Crystal; Symmetry; System; Method; Remark; Result; experiment
Cd2BeO3; Imm2; ε_biax = -0.8% in the (001) plane; MS1; -; V/N 12.5 A^3/atom; -
wurtzite CdS; P63mc; at p = 3 GPa; r2SCAN meta-GGA; -; calculated smallest valence-to-conduction band gap at the same k-point 1.728 eV; CdS (P63mc) at ambient pressure: band gap 2.42 eV
SrCdO2; Pnma; -; r2SCAN meta-GGA; doubtful; "one-third of the trace of the high-frequency dielectric tensor 4.491; direction-averaged n(0) 2.119"; -
CdPSe3; R-3; -; r²SCAN+D3(BJ); -; frequency of the lowest Γ-point optical mode (negative values denote imaginary frequencies) 29.50 cm^-1; -
TiHfSi; I4/mmm; -; MS0; -; V/N 17.0 A^3/atom; -
NaGaS2; P-3m1; on the lattice of NaInS2; evGW0@r²SCAN; -; calculated smallest valence-to-conduction band gap at the same k-point 3.086 eV; -
Hf2O; Pnnm; -; r2SCAN meta-GGA; -; "λe-ph 0.226; electronic MFP λe (T = 300 K) 10.45 nm"; -
Sn2O; P-3m1; -; LAK; doubtful: it relaxed to a cell whose proportions differ from the given one's by over 8%; "density of states within about 0.2 eV of the Fermi energy 0.328 states/eV per atom; average Fermi velocity 11.14 10⁵ m/s"; -
Nb3TaP3N; Cm; -; DFT (PBEsol); -; ΔHf -0.99 eV per atom; -
Zn2STe; P3m1; uniaxial ε_[11-20] = +3%, ε⊥ = 0; Stillinger-Weber (force field); -; "ΔE vs. the undeformed cell 10.54 meV/atom; tension-positive uniaxial stress 4.317 GPa"; -
Al5N2PSbAs; Cm; -; r2SCAN meta-GGA; doubtful: it relaxed to a cell whose proportions differ from the given one's by over 8%; density of states within about 0.2 eV of the Fermi energy 0.075 states/eV per atom; -
Au2SrBaP2; P-3m1; in the BaSrAg2P2 lattice; r2SCAN meta-GGA; -; "mean NN distance 2.830 Å; avg. NN distance at the Au site (3 neighbors) 2.572 Å"; -
TlCs4Cl5; I4; uniaxial strain ∥ [100]: -1.2%; HSE06 hybrid DFT; -; calculated energy band gap 5.22 eV; -
C2I4S2; P21/c; -; HSE06+D3(BJ); -; "calculated smallest valence-to-conduction band gap at the same k-point 2.558 eV; hole effective mass (harmonic mean over directions) 0.754 m_0"; -
Zn4RuMn; P4/mmm; -; DFT (PBEsol); -; "ρ 8.750 g/cm^3; mean NN distance 2.573 Å; a-axis lattice constant 2.851 Å; cell length c 9.750 Å; avg. NN distance at the Ru site (12 neighbors) 2.669 Å"; -
InZnAg2; I-4m2; -; MACE-MPA-0 (machine-learned potential); -; frequency of the lowest Γ-point optical mode (negative values denote imaginary frequencies) 67.40 cm^-1; -